At the r2SCAN meta-GGA level, Rb3ReO5 (space group P21) shows a magnetic moment of 0.00 Bohr magnetons per atom.
At the r2SCAN meta-GGA level, AcCdPO (space group P4/nmm) shows a volume per atom of 21.3 Å³/atom.
According to r2SCAN meta-GGA, EuPd3Se4 (space group Pm-3n, #223) has a maximum magnetic moment on an individual atom of 6.60 μB, a μ_0M of 0.44 T, an absolute spin polarisation at the Fermi level of 45 % and an energy of the lowest non-ferromagnetic order relative to the ferromagnetic state of 5 meV per magnetic atom.
According to r2SCAN meta-GGA, the (201) surface plane of Li3PS4 (space group Pna21, #33) has a surface formation energy of 0.35 J/m².
At the r2SCAN+rVV10 level, HgCdAsBr (space group Pmc21, #26) shows a mean effective mass m* of the heavier charge carrier of 0.47 m_0.
According to r2SCAN meta-GGA, InGa3N4 (space group P-43m) has a density of 6.39 g/cc, an E_hull (compound itself excluded from the hull) of 55 meV atom⁻¹ and an E_coh of 4.22 eV atom⁻¹.
At the r2SCAN meta-GGA level, Nb3TcSi8 (space group C222, #21) (spin-orbit: if heavy) shows a phonon-limited resistivity along the most conductive direction at 300 K of 135.62 micro-ohm cm, a resistivity anisotropy ρ_max/ρ_min of 1.02, a phonon contribution to the resistivity at 77 K from Ziman's formula with the r2SCAN functional and any spin-orbit coupling (SOC) correction of 15.54 micro-ohm cm, a temperature coefficient of the phonon-limited resistivity at 300 K (r2SCAN, with any spin-orbit correction) of 0.390 % per K, a Drude relaxation time at 300 K (r2SCAN, with any spin-orbit correction) of 9.1 fs and a plasma energy ħω_p calculated with r2SCAN, including any SOC shift of 1.98 eV.
According to r2SCAN+rVV10, OsBeSi (space group I4mm) has a magnetic moment of 0.00 Bohr magnetons per atom.
At the r2SCAN+rVV10 level, the (021) surface plane of Cd3O2Se (space group Cmcm, #63) (remark: perhaps lowered by a distortion) shows a surface formation energy of 0.50 J/m².
At the r2SCAN+rVV10 level, the (10-1) surface plane of NbO2 (space group P21/c, #14) shows a surface formation energy of 1.50 J/m².
According to r2SCAN meta-GGA, Th3N4 (space group I-43d) has a magnetic moment of 0.00 Bohr magnetons per atom.
At the r2SCAN meta-GGA level, Sc9W11Ge4Si12 (space group Pm, #6) shows a magnetic moment of 0.00 Bohr magnetons per atom.
At the r2SCAN+D4 level, Pt3As2Se9 (space group P31m, #157) shows a bulk modulus B_0 of 30 GPa.
According to r2SCAN meta-GGA, TlPdTe (space group Pnma) has a volume per atom of 25.1 Å³/atom.
According to HSE06 hybrid DFT, FeAsP (space group Pmn21, #31) has a computed min. direct gap of 1.89 eV.
At the strained cells' stresses (r2SCAN+rVV10) level, CdAs (space group Pbca, #61) (temperature: 300, bands: hse06, carriers: holes, doping: 19) shows an AMSET input longitudinal modulus of 98 GPa.
According to r2SCAN meta-GGA, Ga3GeO6 (space group Ia-3, #206) has an absolute reflectance anisotropy between polarizations at 633 nm of 0 points, an average interband ε_2 from 800 to 2500 nm of 0.5, a volume-normalized absorption cross-section of a small spherical particle in water, averaged over λ = 700–1350 nm of 3.8 μm² per μm³ and a volume-normalized absorption cross-section of a small spherical particle in water, averaged over λ = 400–700 nm of 13.2 μm² per μm³.
At the r2SCAN meta-GGA level, V2MoH (space group I-4m2, #119) shows a r2SCAN resistivity of a square wire of width 8 nm at 300 K of 25.9 micro-ohm cm.
According to HSE06 hybrid DFT, MgSnN2 (space group R-3m, #166) has a computed min. direct gap of 3.42 eV and a computed E_g^SOC of 3.17 eV. Experiment gives MgSnN2 (alloy, Fm-3m) a band gap of 2.3 eV.
At the Boltzmann equation in PET-MAD, on a structure that the potential relaxed and DFT didn't level, ZnBeTe2 (space group Pmn21, #31) (temperature: 300) shows a coherence (tunnelling) conductivity normalised to total κ_L at 300 K (BTE, MLIP force constants) of 0.21 %, a four-phonon scattering rate normalized to the total rate for heat-carrying phonons at 300 K (BTE with MLP force constants) of 9.1 %, a cutoff MFP giving half of the total lattice thermal conductivity at 300 K by the BTE with a machine-learned force field of 322.1 nm, a BTE-calculated a-axis lattice thermal conductivity κ_L at T = 300 K using a machine learning potential (MLP) of 21.56 W/mK, a κ_L along b at 300 K (BTE, MLIP) of 19.96 W/mK and a phonon thermal conductivity along the c axis at 300 K from the BTE with an ML potential of 19.86 W/mK.
According to r2SCAN meta-GGA, NiTiTe3 (space group R-3, #148) has a maximum magnetic moment on an individual atom of 0.98 μB, a μ_0M of 0.01 T and an absolute spin polarisation at the Fermi level of 55 %.
According to r2SCAN with independent particles and HSE06's gap, where absorption reaches 1 per μm, MnCrNbO6 (space group P312, #149) (gap: HSE06, wavelength: 193, thickness: 500) (remark: by direct transitions alone, 0.11 eV above the indirect gap) has a photon energy at which the absorption coefficient reaches 1 μm⁻¹ of 2.66 eV.
According to r2SCAN meta-GGA, Sr3Hg3Sb4 (space group P2/m, #10) (remark: without spin-orbit coupling) has a computed E_gap of 0.00 eV.
According to rev-vdW-DF2, Ac2O2Te5 (space group Cmcm, #63) has a volume per atom of 29.1 Å³/atom.
At the HSE06 hybrid DFT level, K6Mg3As4S12 (space group I-43d) shows a computed E_gap of 3.81 eV.
According to DFT (PBEsol), Dy3PbB (space group Pm-3m, #221) has a ΔH_f of -0.42 eV atom⁻¹.
According to r2SCAN's bands fitted to HSE06's (with spin-orbit coupling), Li3Ti5Co3Ni2Ge5 (space group I-4m2, #119) (temperature: 600, bands: hse06, doping: 21) has a band gap E_g used in the calculation (HSE06 including spin–orbit interaction, overlap counted as negative) of 1.25 eV.
According to r2SCAN meta-GGA, Hf2ZrGeO8 (space group I-42m) has a computed min. direct gap of 4.87 eV.
According to r2SCANh, CdGa18P18S (space group R3, #146) has a ΔH_f of -0.54 eV atom⁻¹.
According to r2SCAN meta-GGA, CaDy3Ni6P6O2 (space group Pmma, #51) has a density of 6.93 g/cc, an E_hull (compound itself excluded from the hull) of 102 meV atom⁻¹ and a D(E_F) of 0.52 per eV per atom.
According to r2SCAN meta-GGA, InGaO3 (space group R-3) has a computed E_gap of 2.43 eV. In experiments on InGaO3 (β-Ga2O3 type, C2/m), the band gap is 3.3 eV (approximate).
According to DFT (PBEsol), ScZr4Ru3 (space group P4/mmm, #123) has a bulk modulus B_0 of 135 GPa.